DFT results

VPbO2 in R-3m ([11-20] axis strained uniaxially by +1%) was studied in optB88-vdW, where its density of electronic states g(E) within roughly 0.2 eV on either side of the Fermi level equals 0.910 states/eV per atom, its Fermi velocity averaged over the Fermi surface equals 2.262 10⁵ m/s, its spin polarisation of the electronic states near the Fermi level equals 89.95 % and its maximum spin magnetic moment on a single atom equals 1.670 Bohr magnetons. Sr2Pt3Ge in R-3m was studied in MACE-MPA-0 (machine-learned potential), where its isotropic shear modulus μ (Hill approximation) equals 35.65 GPa, its Young's modulus (Voigt–Reuss–Hill average) equals 94.92 GPa, its elastic modulus C11 equals 159.5 GPa, its elastic modulus C12 equals 59.11 GPa, its elastic modulus C13 equals 62.50 GPa and its elastic modulus C33 equals 156.7 GPa. zinc blende indium(III) nitride ((001) in-plane biaxial strain of +1.6%) was studied in r²SCAN (remark: without LO-TO splitting), where its highest phonon wavenumber at q = 0 (without LO–TO splitting) equals 456 cm-1. In experiments on InN (F-43m), the highest zone-centre phonon is 457 cm⁻¹ (film, Raman scattering). AgZn2AlTe4 in I-42m was studied in PET-OMat-S (machine-learned potential), where its isotropic shear modulus μ (Hill approximation) equals 18.37 GPa, its Young's modulus (Voigt–Reuss–Hill average) equals 48.09 GPa, its elastic modulus C11 equals 58.16 GPa, its elastic modulus C12 equals 34.34 GPa, its elastic modulus C13 equals 34.11 GPa and its elastic modulus C33 equals 56.09 GPa. Within PBEsol+D3(BJ), silicon dioxide (SiO2) in Ibam (under 6 GPa) (remark: without LO-TO splitting) is found to have a highest phonon wavenumber at q = 0 (without LO–TO splitting) of 1042 cm-1. When SiO2 (P42/mnm) at ambient pressure is measured, the highest zone-centre phonon is 966.2 cm⁻¹ (Raman). Within PET-MAD-S 1.6 (machine-learned potential), RbCuZnSe2 in Cmme is found to have a bulk elastic modulus of 23 GPa. Within GGA-PBEsol, MgNaAgSnS4 in I-4 ([001] axis strained uniaxially by +0.8%) is found to have a lowest zone-center optical phonon frequency (negative if imaginary) of 48.18 cm-1, an orientationally averaged electronic relative permittivity ε_r,∞ of 5.636 and a static refractive index n(0) averaged over directions of 2.374. HgMnSe2 in R3m was studied in r²SCAN (remark: not the ground state), where its V/N equals 27.6 Å3/atom. PbSi3C6 in Cm (under 10 GPa) was studied in GGA-PBEsol, where its density of electronic states g(E) within roughly 0.2 eV on either side of the Fermi level equals 0.184 states/eV per atom. Within GGA-PBEsol, Tl2GeSeTe in P21/m (remark: without LO-TO splitting) is found to have a highest phonon wavenumber at q = 0 (without LO–TO splitting) of 225 cm-1. Within GGA-PBEsol, sphalerite-type cadmium(II) selenide is found to have a V/N of 28.2 Å3/atom. In experiments on CdSe (P63mc), the volume is 28.05 Å³/atom (diffraction). Within BLYP, Ni5Au in P4/mmm is found to have a heat of formation of 0.08 eV/atom.